{"compound": "Ge3Bi2Se3Te3", "space_group": "#12", "method": "SevenNet-l3i5 (machine-learned potential)", "G_VRH [GPa]": 19.37, "Young's modulus (Voigt–Reuss–Hill average) [GPa]": 50.46, "Poisson's ratio (Voigt–Reuss–Hill average)": 0.303, "polycrystalline longitudinal sound velocity [km s⁻¹]": 3.239, "transverse sound velocity v_t of the polycrystalline aggregate [km s⁻¹]": 1.722, "Debye characteristic temperature from elastic data [K]": 186.4}
{"compound": "Al4As3P", "space_group": "#156", "method": "GFN1-xTB (tight binding)", "G_VRH [GPa]": 30.08, "Young's modulus (Voigt–Reuss–Hill average) [GPa]": 78.65, "c11 [GPa]": 111.7, "c12 [GPa]": 53.05, "c13 [GPa]": 36.49, "c33 [GPa]": 136.5}
{"compound": "Cd6S4SeTe", "space_group": "#156", "method": "GGA-PBEsol", "remark": "doubtful", "G_VRH [GPa]": 12.81, "Young's modulus (Voigt–Reuss–Hill average) [GPa]": 35.65, "c11 [GPa]": 71.04, "c12 [GPa]": 53.14, "c13 [GPa]": 39.22, "c33 [GPa]": 87.81}
{"compound": "Si", "method": "PET-OMAD-S (machine-learned potential)", "G_VRH [GPa]": 50.73, "Young's modulus (Voigt–Reuss–Hill average) [GPa]": 127.6, "c11 [GPa]": 137.4, "c12 [GPa]": 63.03, "c44 [GPa]": 62.43, "Poisson's ratio (Voigt–Reuss–Hill average)": 0.258, "observed": "shear modulus 68.9 GPa, Young's modulus 165 GPa (single crystal, whisker), C11 165 GPa (293 K), C12 64 GPa (cubic, single crystal, 298 K, adiabatic), C44 79 GPa (A4 (diamond), single crystal), Poisson's ratio 0.27 (298 K)"}
{"compound": "Ta6PtAl", "space_group": "#200", "method": "MACE-MPA-0 (machine-learned potential)", "G_VRH [GPa]": 93.18, "Young's modulus (Voigt–Reuss–Hill average) [GPa]": 242.0, "c11 [GPa]": 355.3, "c12 [GPa]": 122.9, "c44 [GPa]": 80.36}
{"compound": "InGaN2", "space_group": "P3m1", "method": "PET-OMat-S (machine-learned potential)", "G_VRH [GPa]": 76.68, "Young's modulus (Voigt–Reuss–Hill average) [GPa]": 193.8, "c11 [GPa]": 241.0, "c12 [GPa]": 86.81, "c13 [GPa]": 72.78, "c33 [GPa]": 285.3}
{"compound": "RbLiS", "space_group": "P63/mmc", "method": "GGA-PBEsol", "G_VRH [GPa]": 19.14, "Young's modulus (Voigt–Reuss–Hill average) [GPa]": 46.71, "c11 [GPa]": 59.34, "c12 [GPa]": 16.56, "c13 [GPa]": 14.33}
{"compound": "Na2In2O3Se", "space_group": "#44", "method": "MACE-MPA-0 (machine-learned potential)", "G_VRH [GPa]": 19.33, "Young's modulus (Voigt–Reuss–Hill average) [GPa]": 51.69, "Poisson's ratio (Voigt–Reuss–Hill average)": 0.337, "polycrystalline longitudinal sound velocity [km s⁻¹]": 4.023, "transverse sound velocity v_t of the polycrystalline aggregate [km s⁻¹]": 1.995, "Debye characteristic temperature from elastic data [K]": 258.2}
{"compound": "ScAlN2", "space_group": "#166", "system": "in the unit cell of InAlN2", "method": "GGA-PBEsol", "G_VRH [GPa]": 119.0, "Young's modulus (Voigt–Reuss–Hill average) [GPa]": 291.1, "c11 [GPa]": 395.0, "c12 [GPa]": 99.43, "c13 [GPa]": 36.72}
{"compound": "InGaSe2", "space_group": "#160", "method": "SevenNet-0+D3(BJ) (machine-learned potential)", "G_VRH [GPa]": 13.98, "Young's modulus (Voigt–Reuss–Hill average) [GPa]": 36.45, "c11 [GPa]": 69.31, "c12 [GPa]": 29.24, "c13 [GPa]": 12.32, "c33 [GPa]": 44.26}
{"compound": "SrCaAsBr", "space_group": "Pmm2", "system": "on the lattice of SrCaAsI", "method": "rev-vdW-DF2", "G_VRH [GPa]": 3.08, "Young's modulus (Voigt–Reuss–Hill average) [GPa]": 8.64, "Poisson's ratio (Voigt–Reuss–Hill average)": 0.402, "polycrystalline longitudinal sound velocity [km s⁻¹]": 2.673, "transverse sound velocity v_t of the polycrystalline aggregate [km s⁻¹]": 1.080}
{"compound": "SnS", "space_group": "#225", "system": "in the unit cell of SnSe", "method": "GGA-PBE", "G_VRH [GPa]": 24.99, "Young's modulus (Voigt–Reuss–Hill average) [GPa]": 59.91, "c11 [GPa]": 78.30, "c12 [GPa]": 10.55, "c44 [GPa]": 20.35, "Poisson's ratio (Voigt–Reuss–Hill average)": 0.199, "observed": "SnS (Pnma): shear modulus 23.1 GPa (at room temperature, from the speeds of sound, on a sintered polycrystal); unstrained SnS (Pnma): Young's modulus 39.6 GPa (ultrasonic pulse echo), Poisson's ratio 0.37 (ultrasonic pulse echo)"}
{"compound": "FeZrO3", "space_group": "#148", "method": "SevenNet-0 (machine-learned potential)", "remark": "not the ground state", "G_VRH [GPa]": 25.36, "Young's modulus (Voigt–Reuss–Hill average) [GPa]": 71.38, "Poisson's ratio (Voigt–Reuss–Hill average)": 0.407, "polycrystalline longitudinal sound velocity [km s⁻¹]": 5.596, "transverse sound velocity v_t of the polycrystalline aggregate [km s⁻¹]": 2.212, "Debye characteristic temperature from elastic data [K]": 321.5}
{"compound": "calcite-type GaBO3", "method": "MACE-MPA-0 (machine-learned potential)", "G_VRH [GPa]": 98.67, "Young's modulus (Voigt–Reuss–Hill average) [GPa]": 251.2, "c11 [GPa]": 392.4, "c12 [GPa]": 145.1, "c13 [GPa]": 88.92, "c33 [GPa]": 273.0}
{"compound": "Sc2Ga2As3N", "space_group": "#139", "method": "MACE-MPA-0 (machine-learned potential)", "G_VRH [GPa]": 43.63, "Young's modulus (Voigt–Reuss–Hill average) [GPa]": 113.0, "c11 [GPa]": 171.3, "c12 [GPa]": 58.03, "c13 [GPa]": 50.63, "c33 [GPa]": 168.5}
{"compound": "NbRh", "space_group": "#123", "method": "MACE-MPA-0 (machine-learned potential)", "G_VRH [GPa]": 73.96, "Young's modulus (Voigt–Reuss–Hill average) [GPa]": 198.9, "c11 [GPa]": 343.9, "c12 [GPa]": 133.0, "c13 [GPa]": 148.4, "c33 [GPa]": 371.4}
{"compound": "RbNbF3", "space_group": "#221", "method": "MACE-MPA-0 (machine-learned potential)", "G_VRH [GPa]": 14.81, "Young's modulus (Voigt–Reuss–Hill average) [GPa]": 41.47, "c11 [GPa]": 120.3, "c12 [GPa]": 44.12, "c44 [GPa]": 6.89, "Poisson's ratio (Voigt–Reuss–Hill average)": 0.401}
{"compound": "NbFeSb", "space_group": "F-43m", "method": "GGA-PBE", "G_VRH [GPa]": 79.51, "Young's modulus (Voigt–Reuss–Hill average) [GPa]": 205.6, "c11 [GPa]": 310.3, "c12 [GPa]": 92.82, "c44 [GPa]": 64.35}
{"compound": "AlW7", "space_group": "#65", "method": "GFN1-xTB (tight binding)", "G_VRH [GPa]": 78.31, "Young's modulus (Voigt–Reuss–Hill average) [GPa]": 210.3, "Poisson's ratio (Voigt–Reuss–Hill average)": 0.343, "polycrystalline longitudinal sound velocity [km s⁻¹]": 4.495, "transverse sound velocity v_t of the polycrystalline aggregate [km s⁻¹]": 2.198, "Debye characteristic temperature from elastic data [K]": 286.9}
{"compound": "Se", "space_group": "#51", "method": "PET-MAD-S 1.6 (machine-learned potential)", "remark": "doubtful: it relaxed to a cell whose proportions differ from the given one's by over 8%", "G_VRH [GPa]": 12.92, "Young's modulus (Voigt–Reuss–Hill average) [GPa]": 32.57, "Poisson's ratio (Voigt–Reuss–Hill average)": 0.261, "polycrystalline longitudinal sound velocity [km s⁻¹]": 2.756, "transverse sound velocity v_t of the polycrystalline aggregate [km s⁻¹]": 1.568, "Debye characteristic temperature from elastic data [K]": 177.6, "observed": "Se (amorphous): shear modulus 3.69 GPa (derived from measured elastic constants), Young's modulus 10 GPa, Poisson's ratio 0.33, longitudinal speed of sound 1.83 km/s, transverse speed of sound 0.96 km/s (290 K); Se (trigonal, P3121): Debye temperature 152.5 K (single crystal, calorimetric)"}
{"compound": "SrBiO2I", "space_group": "#63", "method": "r²SCAN+SOC", "G_VRH [GPa]": 22.64, "Young's modulus (Voigt–Reuss–Hill average) [GPa]": 57.39, "Poisson's ratio (Voigt–Reuss–Hill average)": 0.268, "polycrystalline longitudinal sound velocity [km s⁻¹]": 3.318, "transverse sound velocity v_t of the polycrystalline aggregate [km s⁻¹]": 1.869, "Debye characteristic temperature from elastic data [K]": 216.6}
{"compound": "PbGe9", "space_group": "Imm2", "method": "PET-OMat-S (machine-learned potential)", "G_VRH [GPa]": 33.78, "Young's modulus (Voigt–Reuss–Hill average) [GPa]": 82.90, "Poisson's ratio (Voigt–Reuss–Hill average)": 0.227, "polycrystalline longitudinal sound velocity [km s⁻¹]": 4.146, "transverse sound velocity v_t of the polycrystalline aggregate [km s⁻¹]": 2.464, "Debye characteristic temperature from elastic data [K]": 275.3}
{"compound": "Hg3ZnSSe3", "space_group": "R3m", "method": "GGA-PBE", "remark": "doubtful", "G_VRH [GPa]": 15.77, "Young's modulus (Voigt–Reuss–Hill average) [GPa]": 42.58, "c11 [GPa]": 74.86, "c12 [GPa]": 37.69, "c13 [GPa]": 30.74, "c33 [GPa]": 78.11}
{"compound": "LaLuO2S", "space_group": "P3m1", "method": "GGA-PBE", "G_VRH [GPa]": 16.10, "Young's modulus (Voigt–Reuss–Hill average) [GPa]": 42.51, "c11 [GPa]": 105.4, "c12 [GPa]": 57.12, "c13 [GPa]": 20.62}